First-principles data

[MS-PBEl] beta-V2O5 [P21/m]: calculated band gap = 1.75 eV [observed: V2O5 (orthorhombic Pmmn): optical gap 2.08 eV (powder, 300 K, UV-vis diffuse reflectance)]
[LDA] H3CdSCl3 [Pm, no. 6]: calculated band gap = 1.32 eV
[HSE06] Fe2Ir5Si [Pbam] (remark: not the ground state): calculated band gap = 0.00 eV
[HSE06] TaNiB [Cmcm], at 4 GPa: calculated band gap = 0.00 eV
[HSE06] HgInGa4Se8 [P-42m, no. 111]: calculated band gap = 0.00 eV
[HSE12s] Sc6IrCo5 [Cmmm, no. 65], [001] axis strained uniaxially by +3%: calculated band gap = 0.00 eV
[r²SCAN+D3(BJ)] TiSn2Se3S3 [R3]: calculated band gap = 0.29 eV
[HSE06] LaAg2BiO2Se2 [P4mm, no. 99]: calculated band gap = 1.14 eV
[LDA] ordered HgSe0.75S0.25 [P-43m, no. 215]: calculated band gap = 0.00 eV
[LDA] CaPt2ZnSi [P4/nmm, no. 129]: calculated band gap = 0.00 eV
[rVV10] HfSiTe [P4/nmm], on the lattice of HfSiSe: calculated band gap = 0.00 eV
[r2SCAN] Cs2InBiBr6 [Fm-3m], +2% biaxial strain in the (001) plane, other dimensions held: calculated band gap = 1.09 eV
[HSE06] RuNb2Cr2N5 [Imm2, no. 44]: calculated band gap = 0.00 eV
[HSEsol] Pb3Sb2O8 [C2/m, no. 12]: calculated band gap = 2.94 eV
[optB88-vdW] ferrocene (C10H10Fe) [P21/c, no. 14], pressurized to 1 GPa: calculated band gap = 2.57 eV
[M08-SO] MoO3-II [P21/m]: calculated band gap = 6.37 eV [observed: MoO3 (orthorhombic alpha-MoO3, Pnma): band gap 3.2 eV]
[LAK] KTiSe2 [C2/c, no. 15]: calculated band gap = 1.12 eV
[HSE06] SnZrO3 [Amm2, no. 38]: calculated band gap = 2.91 eV
[HSE06] HfCrNi6 [Pmm2], on the lattice of TaCrNi6: calculated band gap = 0.00 eV
[HSE06+D3(BJ)] C4H8I4Sn [P-421c], at 4.5 GPa: calculated band gap = 3.90 eV
[GW (G0W0@r²SCAN)] In2GaBNP3 [P1, no. 1], (010) biaxial strain, ε_∥ = +2%, ε_⊥ = 0: calculated band gap = 0.64 eV
[PBEsol+DMFT] MnCo3 [P63/mmc, no. 194], (0001) in-plane biaxial strain of +2%: calculated band gap = 0.00 eV
[r²SCAN-L] ordered MgGeSb1.5P0.5 [C2, no. 5]: calculated band gap = 0.77 eV
[HSE06+D3] Rn [Im-3m], at 3 GPa: calculated band gap = 5.73 eV
[HSE03] Ga4AlN2As3 [R3m, no. 160]: calculated band gap = 0.00 eV
[r²SCAN+rVV10] C3H3BrN2O3 [P21/m, no. 11]: calculated band gap = 3.26 eV
[PBEsol] MnGeO4 [C2/m, no. 12]: calculated band gap = 1.29 eV
[HSE06] U2BiN2 [I4/mmm, no. 139], (001) in-plane biaxial strain of +0.8%: calculated band gap = 0.00 eV
[r2SCAN] Al8Sn [I4/mmm, no. 139]: calculated band gap = 0.00 eV
[vdW-DF-cx] In4ZnS3 [P2/c, no. 13]: calculated band gap = 0.00 eV
[SG4] ordered In0.25Ga0.75Sb0.5As0.5 [P3m1, no. 156]: calculated band gap = 0.00 eV
[LDA] V4AlSn [I422, no. 97], at the lattice parameters of Ta4AlSn: calculated band gap = 0.00 eV